Calculated properties

crystal  symmetry  case  method  remark  result  measured
Li$_2$ScBiS$_4$  No. 12  -  PBEsol  -  hole mass (harmonic mean over directions) 0.655 m_e; shear modulus (Hill average) 31.02 GPa; Young's modulus (Hill average) 77.25 GPa  -
Pt4SSe7  Pm  sheet, 1 layer  r²SCAN  doubtful  electron affinity 4.3 eV  -
Ti(001)  No. 225  6.2 Å thick layer  r²SCAN  -  density of states within about 0.2 eV of the Fermi level 2.200 states/eV per atom  -
InAl3O6  R3  Hg substituting for Al (site 2 of 3), 1 in 12  optB88-vdW  doubtful: a missing or small moment may come from starting with too little spin, or none  calculated widest gap near the Fermi level 2.631 eV  -
face-centered cubic Ru(111)  -  11.0 Å thick layer  r²SCAN  doubtful: it includes the strain energy of another functional's geometry  surface energy 2.5 J/m²  -
Ga$_5$AlP$_2$As$_4$  No. 146  neutral vacant As site (Va$_{As}$) (next to 1 Al and 3 Ga), 24-atom simulation cell, with respect to the elemental phases  PBE+D3  doubtful: it includes the strain energy of another functional's geometry  formation energy 3.0 eV  -
B2 NiAl(110)  No. 221  18.4 Å thick layer  LDA  -  work function 4.9 eV  work function 4.81 eV (CsCl structure (B2), (110) face, photoemission low-energy cutoff)
AgInTe$_2$  No. 166  -  r²SCAN  -  density of states within about 0.4 eV of the Fermi level 0.427 states/eV per atom  -
InAlBi2  Amm2  (010) surface, 6.0 Å film  PBE+D3(BJ)  -  work function 4.1 eV  -
Au$_3$AsS$_3$  No. 161  -  RPBE  doubtful  mean electron effective mass 0.34 electron masses  -
Ta$_2$Nb$_2$AsP$_3$  No. 5  Sn at the As position (Sn$_{As}$), site fraction 1/4  PET-OMat-S+D3(BJ) (machine-learned potential)  -  substitution energy 2.7 eV  -
delafossite PdCoO$_2$  No. 166  -  SCAN  -  density of states within about 0.2 eV of the Fermi level 0.113 states/eV per atom  -
Li$_3$Ga$_2$AlO$_6$(010)  No. 12  4.3 Å thick layer  HSE06@PBE  -  calculated smallest direct gap 3.704 eV  -
hcp Cu  P63/mmc  (0001) surface, 6.4 Å film  revPBE  doubtful: it includes the strain energy of another functional's geometry  surface energy 1.1 J/m²  Cu (Fm-3m): mean surface energy 1.78 J/m²
AlBNP  No. 187  neutral vacant B site (Va$_{B}$), 48-atom supercell, +1.5% in-plane biaxial strain, (0001)-oriented in the ordered crystal's frame, pure-element reservoirs  PBE+D3(BJ)  -  formation energy 3.7 eV  -
KH$_2$N(100)  No. 138  9.9 Å thick layer  PBEsol+D3  doubtful: it includes the strain energy of another functional's geometry  surface energy 0.3 J/m²  -